CoNb2(P2O7)3 (P21/c): theory against experiment

Volume
- calculated, r2SCAN+U: 13.29 Å³/atom
- lab: 13.07 Å³/atom (diffraction)